DFT results

When As₂S₃ (No. 2) (+1% uniaxial strain parallel to [010]) is calculated with GLLB-SC, the calculated bandgap is 3.2 eV. Experimentally, unstrained As2S3 (monoclinic alpha (orpiment), P21/c) has a band gap of 2.7 eV (optical absorption). We ran BLYP on Au₂Rb₂S₅Se (No. 5) and found that its volume per atom is 32 Å^3/atom. We ran LDA on CTe₂ (No. 60) (at 2 GPa) (remark: doubtful: the gap is so narrow that the bands may be crossed or inverted) and found that its calculated direct gap E_g,dir is 0.360 eV. When Ir₈Ni (No. 139) (at 15 GPa) is calculated with OFR2, the N(E) within ~0.2 eV of E_F is 1.054 states/eV per atom. We ran HSE06 on As₄HgMg₄Zn (No. 156) (-1.5% uniaxial strain parallel to [0001]) and found that its calculated bandgap is 0.6 eV. We ran PBEsol on O₂Si (No. 14) ((001) biaxial strain, ε = -1%) and found that its relative permittivity ε_r (electronic contribution, averaged over directions) is 2.148 and its directionally averaged long-wavelength refractive index is 1.466. Measurements on unstrained O2Si (amorphous) find an electronic permittivity of 2.25 and a refractive index of 1.46 (infrared). We ran rev-vdW-DF2 on F₄Ge (No. 43) (remark: doubtful) and found that its volume per atom is 16 Å^3/atom. As measured, F4Ge (I-43m) has a volume of 16.50 Å³/atom (diffraction). We ran LDA on Al₇Ta₆ (No. 166) (-3% uniaxial strain parallel to [11-20]) and found that its N(E) within ~0.4 eV of E_F is 0.589 states/eV per atom.